Computed values

- Sr3HfTi2O9 (P4/mmm): r2SCAN formation energy per atom -3.5 eV atom⁻¹
- alpha-Fe: SevenNet-0 (machine-learned potential) atomic volume 12 Å3/atom [lab value: volume = 11.77 Å³/atom (300 K, diffraction)]
- InGa2As2Sb (P3m1), +2.4% uniaxial strain along [1-100], other dimensions held: PBE+D3(BJ) strain-induced change in total energy 4.435 meV per atom, applied uniaxial stress (σ > 0 for tension) 2.075 GPa
- LuTe (P-6m2, No. 187): PBE+D3(BJ) formation energy per atom -1.2 eV atom⁻¹
- VTeF2 (P4/mmm, No. 123): WC (remark: not the ground state) average DOS within approximately ±0.2 eV of the Fermi level 0.868 states/eV per atom, avg. Fermi velocity vF 2.631 10⁵ m/s, spin polarisation of the electronic states near the Fermi level 76.29 %, maximum local spin moment 1.559 μ_B
- FeAs2 (Pnnm, No. 58), on the lattice of RuAs2: PET-MAD-S 1.6 (machine-learned potential) K0 97 GPa
- NiBaSTe (Pmm2, No. 25), at 1 GPa: PBEsol (remark: doubtful: the average over energy may be far from the value at the Fermi level itself, and can even change the other way) average DOS within approximately ±0.2 eV of the Fermi level 0.584 states/eV per atom
- CuLi2Cl3 (P-3m1, No. 164), at 6 GPa: PBEsol calculated minimum direct band gap 3.079 eV
- Nb2ZrN3 (P-3m1, No. 164), at 2 GPa: PBEsol relative volume variation -0.637 %
- CoIrCuTa (Pmmm, No. 47): PBE (remark: doubtful) average DOS within approximately ±0.2 eV of the Fermi level 0.212 states/eV per atom
- ordered Sc0.8Ga0.2N (C2/m, No. 12), +1% biaxial strain in the (100) plane: PBE atomic volume 11 Å3/atom
- ordered Cd0.5Zn0.5SnO3 (R3, No. 146): PBE atomic volume 13 Å3/atom
- Co4ErSi (P-6m2, No. 187): PBE magnetic moment 1.2 μB/atom
- ordered ZnS0.5Se0.5 (R3m, No. 160): CHGNet 0.3.0+D3(BJ) (machine-learned potential) Voigt–Reuss–Hill shear modulus 14.76 GPa, Young's modulus E in the Hill approximation 41.85 GPa, second-order elastic constant C11 107.0 GPa, second-order elastic constant C12 69.23 GPa, second-order elastic constant C13 73.13 GPa, second-order elastic constant C33 121.4 GPa
- ScLa5O9 (R3, No. 146): WC formation energy per atom -3.6 eV atom⁻¹
- TiRuSrBaO6 (F-43m, No. 216): HSEsol maximum local spin moment 1.179 μ_B